Crystal & Space group & System & Theory & Remark & Result & experiment \\
\hline
Sn$_2$GePb$_5$ & No. 160 & - & r2SCAN & - & calculated band gap 0.00 eV & - \\
Ni9Ga2Ge & P-3m1 & - & mBEEF & - & density of states within about 0.4 eV of the Fermi level 0.550 states/eV per atom; spin polarisation near the Fermi level -45.73 %; largest spin moment on one atom 0.325 μB & - \\
Ba2PdH4 & I4/mmm & - & HSE06 & - & calculated band gap 2.11 eV & - \\
Fr$_2$CuAgTiSe$_4$ & No. 21 & - & r2SCAN & - & mean electron mass 1.02 m_e & - \\
NaTlTe$_2$ & No. 115 & - & HSE06 & - & calculated band gap 0.70 eV & - \\
Zn$_2$VO$_4$ & No. 227 & - & SOGGA & - & largest spin moment on one atom 0.962 μB & - \\
TiAu$_2$ & No. 139 & - & MACE-MPA-0 (machine-learned potential) & - & volume 17.2 Å³/atom & volume 16.74 Å³/atom (diffraction) \\
Ti4Mo & C2/m & - & HSE06 & - & calculated band gap 0.00 eV & - \\
FeCoS$_2$ & No. 115 & - & HSE06+D3(BJ) & - & calculated band gap 0.00 eV & - \\
ordered Ba$_{0.8}$Ca$_{0.2}$Te & No. 139 & - & BLYP & doubtful & mean electron mass 0.41 m_e & - \\
niobium diphosphide & No. 12 & -0.5% biaxial strain in the (001) plane & PBEsol & - & volume 15.5 Å³/atom & - \\
Cu$_2$ZnSnSe$_3$Te & No. 8 & -1.2% biaxial strain in the (001) plane & HSE06 & - & volume 24.5 Å³/atom & - \\
Pb$_6$HfO$_8$ & No. 225 & - & LDA & - & volume 17.2 Å³/atom & - \\
ordered Ba$_{0.5}$Sr$_{0.5}$Zn$_2$ & No. 44 & - & PET-OMat-S (machine-learned potential) & doubtful: it relaxed to a cell whose proportions differ from the given one's by over 8% & bulk modulus 25 GPa & - \\
In$_4$Sn$_4$BiSb$_3$ & No. 215 & - & r2SCAN & - & volume 32.7 Å³/atom & - \\
HfTiMnAu & No. 99 & - & r²SCAN+rVV10 & - & energy of formation -0.31 eV/atom & - \\
ordered Cd$_{0.25}$Hg$_{0.75}$S & No. 215 & - & r2SCAN & - & density 6.730 g/cm³; mean distance to the nearest neighbour 2.557 Å; lattice constant a 5.924 Å; mean distance from Cd to its 4 nearest neighbours 2.549 Å; mean distance from Hg to its 4 nearest neighbours 2.570 Å & - \\
RuNi$_2$Cu & No. 187 & - & HSE06 & - & volume 11.7 Å³/atom & - \\
Cd$_2$Fe$_3$Si & No. 166 & +0.8% biaxial strain in the (0001) plane & LDA & - & density of states within about 0.2 eV of the Fermi level 0.802 states/eV per atom; spin polarisation near the Fermi level -51.73 %; largest spin moment on one atom 1.778 μB; energy relative to the unstrained cell 1.369 meV/atom; mean in-plane stress, positive in tension 2.252 GPa & - \\
Ti$_2$CuAl$_3$ & No. 166 & +2.25% biaxial strain in the (11-20) plane & TM & - & net moment 0.15 μB/atom & - \\
Cs$_2$Na$_2$Mg$_4$As$_3$P & No. 107 & at 8 GPa & PBEsol & doubtful & mean electronic relative permittivity 7.856; long-wavelength refractive index (mean over directions) 2.803 & - \\
Ca$_3$GaO & No. 221 & - & r²SCAN+rVV10 & - & volume 21.7 Å³/atom & - \\
LaPt2Al2 & P4/mmm & - & HSE06 & - & energy of formation -1.19 eV/atom & - \\
orthorhombic Bi2Se3 & Pnma & - & rVV10 & - & energy of formation -0.35 eV/atom & Bi2Se3 (R-3m): formation enthalpy -145.5 kJ/mol (298.15 K) \\
AgZnVO$_4$ & No. 82 & +1.6% biaxial strain in the (100) plane, other dimensions held & HSE06 & without LO-TO splitting & top optical phonon 884 cm-1 & - \\
BaRuNiAs$_2$ & No. 119 & - & r2SCAN & - & density of states within about 0.2 eV of the Fermi level 0.794 states/eV per atom & - \\
LiYPtSn & No. 216 & - & HSE06 & - & calculated band gap 0.98 eV & - \\
Cd$_2$SrWO$_6$ & No. 12 & - & PBEsol & - & lowest optical phonon at the zone centre (negative if imaginary) 24.67 cm⁻¹; mean electronic relative permittivity 5.493; long-wavelength refractive index (mean over directions) 2.344 & - \\
ZrTiSi$_2$O$_8$ & No. 119 & - & PBEsol & - & volume 10.3 Å³/atom & - \\
MgYCu$_4$ & No. 216 & - & rSCAN & - & volume 15.4 Å³/atom & - \\
BaKAuF$_6$ & No. 5 & on the lattice of BaAgAuF6 & PBEsol & - & calculated band gap 1.50 eV & - \\
BaHBrCl & Pm & at 2 GPa & r2SCAN & - & lowest optical phonon at the zone centre (negative if imaginary) 50.29 cm⁻¹ & - \\